## rhombohedral SnSi5N8 in No. 166
HSE06@PBE results
calculated Eg (direct): 3.808 eV

## PtMnO4 in Cmmm
PBE results
E_form: -1.1 eV/atom

## rhombohedral Co7Mo3Ti3 in No. 160, +1.5% biaxial strain in the (11-20) plane, other dimensions held
r2SCAN results
electronic density of states near the Fermi level (within about 0.4 eV): 1.327 states/eV per atom
energy relative to the unstrained structure: 9.348 meV atom⁻¹
mean in-plane stress σ∥ (positive = tensile): 7.620 GPa

## tetragonal Cu2Ca3O4Cl2 in No. 139, +0.5% biaxial strain in the (001) plane
PBEsol results
volume per atom: 14 Å3/atom

## VAg3 in Pm-3m, -1% uniaxial strain along [111]
PBE results
cell length a: 4.129 angstrom
ρ: 8.837 g/cm3
mean NN distance: 2.907 angstrom
shortest Ag nearest-neighbour distance: 2.907 angstrom
longest Ag–X distance (X = first-shell neighbor): 2.932 angstrom
mean lateral strain ε_lat: 0.300 %

## monoclinic RbOH in No. 11, +1.5% biaxial strain in the (010) plane, other dimensions held
LDA results
calculated Eg: 3.2 eV

## rhombohedral SnPbSc2O6 in No. 148
rSCAN results
hole effective mass (harmonic mean over directions): 6.438 m_0

## anatase TiO2 in No. 141
PET-OMat-S (machine-learned potential) results
wavenumber of the lowest-lying optical phonon at the Brillouin zone centre (negative if imaginary): 98.25 cm^-1

## Hg8S2Se3Te3 in Pm, on the lattice of Cd8S2Se3Te3
PBE results
mean NN distance: 2.673 angstrom
mean Hg-site bond distance (CN = 4): 2.729 angstrom

## beta-cristobalite SiO2 in No. 227
PBE results
remark: without LO-TO splitting
highest-frequency Γ mode without LO–TO splitting: 1177 cm^-1
observed: SiO2 (P42/mnm): highest zone-centre phonon = 966.2 cm⁻¹ (Raman)

## orthorhombic Cu3Co in No. 47
PBEsol results
magnetization M: 0.4 Bohr magnetons per atom

## sulvanite-type NbCu3S4, +2% uniaxial strain along [001], other dimensions held
r2SCAN results
calculated Eg: 1.8 eV

## cubic Si7Ge in No. 215, on the lattice of SnSi7
r2SCAN results
calculated Eg (direct): 0.698 eV

## trigonal WSSe in No. 164
MS2 results
calculated Eg: 0.8 eV
observed: WSSe (P3m1): optical gap = 1.89 eV (film, 1 layer, 4 K, reflectance contrast and photoluminescence)

## antiperovskite SnCo3C in No. 221, no spin
PBEsol results
cell length a: 3.794 angstrom
ρ: 9.348 g/cm3
mean NN distance: 2.054 angstrom
observed: SnCo3C (Pm-3m): a = 3.805 Å

## trigonal Ge2V2Te5 in No. 164, -1.5% biaxial strain in the (0001) plane
rVV10 results
electronic density of states near the Fermi level (within about 0.2 eV): 0.866 states/eV per atom
spin polarization near the Fermi level: 95.30 %
largest local spin magnetic moment μ_spin: 2.005 μB
energy relative to the unstrained structure: 2.983 meV atom⁻¹
mean in-plane stress σ∥ (positive = tensile): -1.039 GPa

## tetragonal Ti2KCP in No. 99
MACE-MPA-0 (machine-learned potential) results
single-crystal elastic constant C44: 9.29 GPa

## hexagonal TaSiC2 in No. 186
WC results
electronic density of states near the Fermi level (within about 0.2 eV): 0.342 states/eV per atom

## trigonal NaK2Cl3 in No. 164
GW (G0W0 from LDA) results
calculated Eg: 8.0 eV

## cubic YP in No. 216
PET-MAD-S 1.6 (machine-learned potential) results
Debye temperature ΘD from the average sound velocity: 137.4 K

## trigonal MoV3Ti2N6 in No. 156
r2SCAN results
electronic density of states near the Fermi level (within about 0.4 eV): 0.677 states/eV per atom

## monoclinic HgCd5Se3Te3 in No. 8, +1% uniaxial strain along [100], other dimensions held
WC results
calculated Eg: 0.0 eV

## cubic SnMg4SiO8 in No. 216, +3% biaxial strain in the (001) plane
r2SCAN results
CBM effective mass: 0.34 m_0

## rock-salt HfC
AM05 results
E_form: -1.0 eV/atom
observed: formation enthalpy = -208 kJ/mol (NaCl-type)

## hexagonal HfB2
PBEsol results
electronic density of states near the Fermi level (within about 0.2 eV): 0.101 states/eV per atom

## trigonal Co2VSi6 in No. 164
PBE results
electronic density of states near the Fermi level (within about 0.2 eV): 0.380 states/eV per atom

## tetragonal Sn2GeSi in No. 115, at 6 GPa
PBEsol results
volumetric change: -8.232 %

## hexagonal Co3Ti3Ge2Si in No. 174
r2SCAN results
volume per atom: 13 Å3/atom

## orthorhombic TaScBa2O6 in No. 25, +1.5% uniaxial strain along [100]
MACE-MPA-0 (machine-learned potential) results
energy relative to the unstrained structure: 2.347 meV atom⁻¹
tension-positive uniaxial stress: 3.387 GPa

## NbP in P63/mmc, started as wurtzite
r2SCAN results
remark: doubtful: it includes the strain energy of another functional's geometry
E_form: -0.7 eV/atom

## BiSbSeTe2 in Pm, +1.5% shear strain between [010] and [100]
PBE+D3(BJ) results
mean NN distance: 2.959 angstrom
shortest Te nearest-neighbour distance: 2.961 angstrom
longest Te–X distance (X = first-shell neighbor): 3.150 angstrom

## orthorhombic MoW2O9 in No. 65
WC results
remark: doubtful: the gap is so narrow that the bands may be inverted
hole effective mass (harmonic mean over directions): 1.893 m_0